Formula  Symmetry  Theory  Atomic volume [Å³ per atom]  experiment
AsLaTe  Pnma  MACE-MPA-0 (machine-learned potential)  29.0  volume = 28.05 Å³/atom (153 K, diffraction)
Pd7BiAs2  Fmmm  MACE-MPA-0 (machine-learned potential)  17.6  -
C$_{14}$N$_{2}$H$_{6}$SeS  P1  vdW-DF3-opt2  11.1  -
LaPSe  Pnma  DFT (r2SCAN)  24.4  -
Ag$_{4}$CuLa$_{5}$  P4/mmm  r²SCAN+rVV10  26.5  -
Cu$_{2}$Sc$_{2}$Sn  Cmmm  DFT (r2SCAN)  18.2  -
PtNi2B  Cmcm  HSE12+SOC  10.3  -
Cu$_{5}$Ni  P$\bar{3}$m1  DFT (r2SCAN)  11.2  -
K$_{2}$PbSeTe  P2$_{1}$/m  hybrid DFT (HSE06)  41.8  -
Ge$_{6}$Ni$_{6}$Y  P6/mmm  DFT-PBEsol  13.5  -
V3W5  P4/mmm  DFT (r2SCAN)  14.8  -
Ag$_{2}$HgSe$_{4}$Si  I$\bar{4}$2m  hybrid DFT (HSE06)  26.0  -
Al$_{3}$Au$_{2}$HfPtTiZr  Pm  DFT (r2SCAN)  17.5  -
Br$_{6}$Tl$_{2}$W  I4/m  DFT (r2SCAN)  30.9  -
Al2SiO5  Cmcm  hybrid DFT (HSE06)  9.2  Al2SiO5 (P-1): volume = 9.17 Å³/atom (298 K, diffraction)
Na2CdSTe  P3m1  PET-OMat-S (machine-learned potential)  27.2  -
Ru4AlGe5  Amm2  PET-OMat-S (machine-learned potential)  14.7  -
Pd3Sn  R-3m  DFT-PBEsol  15.7  Pd3Sn (Pm-3m): volume = 15.61 Å³/atom (diffraction)
N$_{6}$Zn  C2  DFT (r2SCAN)  13.9  -
Ba$_{2}$In$_{2}$O$_{5}$ (barium indate)  C2/m  DFT (r2SCAN)  17.2  Ba2In2O5 (Ima2): volume = 16.97 Å³/atom (diffraction)
α-lithium aluminum oxide  R$\bar{3}$m  SevenNet-0 (machine-learned potential)  8.3  LiAlO2 (P41212): volume = 10.52 Å³/atom (diffraction)
Ba6GaSb2  P-62m  DFT (r2SCAN)  42.2  -
LaScCu4  P6/mmm  PET-OMat-S (machine-learned potential)  18.2  -
Ru4Rh  P-3m1  MACE-MPA-0 (machine-learned potential)  13.9  -